Simulation summary

compound & symmetry & system & method & remark & result & experiment \\
\hline
HfZrS$_4$ & C2/m & 2D slab, 1 layer & HSE06@PBE & - & VBM depth below vacuum 7.0 eV & - \\
NbSnS$_4$ & P2/m & - & r2SCAN+D3(BJ) & - & density of states N(E) averaged over approximately E$_F$ ± 0.2 eV 0.434 states/eV per atom & - \\
Si$_3$C$_2$Ge(110) surface & C222$_1$ & 4.5 Å film & HSE06@PBE & doubtful: the step to a band edge, which was taken from another method's bands, may not hold here & VBM depth below vacuum 4.3 eV & - \\
SnGe$_3$O$_8$ & Cmmm & neutral vacancy on the Ge sublattice ($\mathrm{V_{Ge}}$) (site 1 of 2), 24-atom cell, from the pure elements & MACE-MPA-0 (machine-learned potential) & - & formation energy 10.3 eV & - \\
Na$_2$CuTiS$_4$ & P$\bar{6}$m2 & Cl substitutional on S ($\mathrm{Cl_{S}}$) (next to 3 Ti), 6.25% Cl & DFT (r2SCAN) & - & lattice constant a 4.070 Å; c lattice constant 11.65 Å; ⟨d$_{NN}$⟩ (dopant site, 3-fold coordination) 2.404 Å; relative change in volume per atom 0.630 % & - \\
rutile VO$_2$(100) surface & P4$_2$/mnm & 11.5 Å film & DFT (PBEsol) & - & magnetic moment per atom 0.3 μB per atom & - \\
NaZnP(100) surface & P4/nmm & 8.0 Å film & HSEsol & - & VBM depth below vacuum 4.1 eV & - \\
Ru2NiPt3Al6 & Cm & - & DFT (PBEsol) & - & formation energy per atom -0.9 eV/atom & - \\
WSeTe & P$\bar{6}$m2 & neutral Se on the W site ($\mathrm{Se_{W}}$) (next to 6 Se), 24-atom cell, from the pure elements & PBE+D3(BJ) & - & formation energy 4.0 eV & - \\
2H-WS$_2$ & - & 2D slab, 1 layer & DFT (LDA) & - & conduction band minimum below the vacuum level 4.0 eV & WS2 (R3m): electron affinity = 3.62 eV (film, 1 layer, inverse photoemission with UPS) \\
Ti$_2$CSi(100) surface & Imm2 & 4.4 Å film & DFT (LDA) & - & density of states N(E) averaged over approximately E$_F$ ± 0.2 eV 0.924 states/eV per atom & - \\
zinc-blende GaAs(110) surface & - & 12.2 Å film & DFT (PBEsol) & - & VBM depth below vacuum 4.9 eV & ionisation energy = 5.48 eV (single crystal, (110) face, 1x1 surface) \\